Calculated properties

* Fe9LaSi4 (I4/mcm): r²SCAN with spin-orbit coupling in second variation μ_orb of the most magnetic atom (r2SCAN) 0.053 Bohr magnetons
* GeSi7 (P-43m), (211) surface: r²SCAN specific surface energy 1.5 J m⁻²
* AgAlCd2S4 (I-42m): HSE06 calculated bandgap 2.5 eV
* BMnSi (P21/m): r²SCAN volume 10 A^3/atom
* MnNi5 (Cmmm): r²SCAN shear modulus μ 100 GPa, Young's modulus E 256 GPa
* CuMnVO4 (Cmcm), transition: Néel: HSE06 fit to orders, Monte Carlo T_N (HSE06, fit to magnetic configurations) 26 K; vs experiment: Néel temperature 20 K (for Mn, roughly, of the Mn moments, by magnetic susceptibility and heat capacity)
* GaHf2Si (P21/m): r²SCAN shear modulus μ 90.1 GPa, Young's modulus E 224 GPa
* GaNTa3 (Pm-3m): the RPA on the bulk modulus (on r²SCAN's orbitals) RPA bulk modulus 230 GPa
* Ag2CdSiS4 (Pmn21), (120) surface: r²SCAN+rVV10 (remark: perhaps lowered by a distortion) specific surface energy 0.4 J m⁻²
* HgN2Ti3 (P63/mmc): r²SCAN bulk modulus 183 GPa
* Li2B2S5 (Cmcm), (112) surface: r²SCAN+rVV10 specific surface energy 0.3 J m⁻²
* chalcopyrite CuGaTe2 (I-42d): the relaxation of a second structure type (r²SCAN+rVV10) DFT energy gap shift ΔEg (initial phase → α-NaFeO2-type polymorph) -0.79 eV, relative volume change on going to the α-NaFeO2-type phase -17.4 %
* barium hexafluorostannate (BaSnF6) (R-3): r²SCAN+rVV10 E_form -3.4 eV per atom
* CaIr3Si2 (Imma): r²SCAN E_form -0.9 eV per atom
* Co3Ga2Sb2(100) surface (Immm): r²SCAN (remark: perhaps lowered by a distortion) specific surface energy 0.3 J m⁻²
* auric oxide (Au2O3) (Fdd2): the RPA on formation and cohesion (on r²SCAN's orbitals) RPA formation energy -0.02 eV per atom, RPA atomization energy per atom 2.81 eV per atom; vs experiment: formation enthalpy -13 kJ/mol (by differential scanning calorimetry)
* NaScSe2 (R-3m): the relaxation of a second structure type (r²SCAN) DFT bandgap difference (chalcopyrite minus original structure) 1.31 eV, volume change on transformation to the chalcopyrite structure 32.6 %
* HfV2Ga4 (I4/mmm): r²SCAN magnetization M 0.0 μ_B/atom
* FeH4NO8S2 (R3): the RPA on the spins' coupling (on r²SCAN+U's orbitals) (remark: too small to rank the orders) RPA energy gain of ferromagnetic over antiparallel alignment -2 meV per magnetic atom
* alpha-gallium(III) oxide(01-12) surface (R-3c): r²SCAN specific surface energy 1.5 J m⁻²
* Ag6Al (C2/m): r²SCAN magnetization M 0.0 μ_B/atom
* Pb8Ti8O23 (Pm): r²SCAN+U magnetization M 0.0 μ_B/atom
* GdSnZn (P63/mmc): r²SCAN crystal density 8.00 g cm⁻³, formation energy with respect to competing phases -68 meV atom⁻¹, cohesive energy of the solid 3.58 eV per atom, N(EF) 0.15 per eV per atom
* chalcopyrite lithium gallium telluride: r²SCAN ion-clamped dielectric constant (r²SCAN) 6.63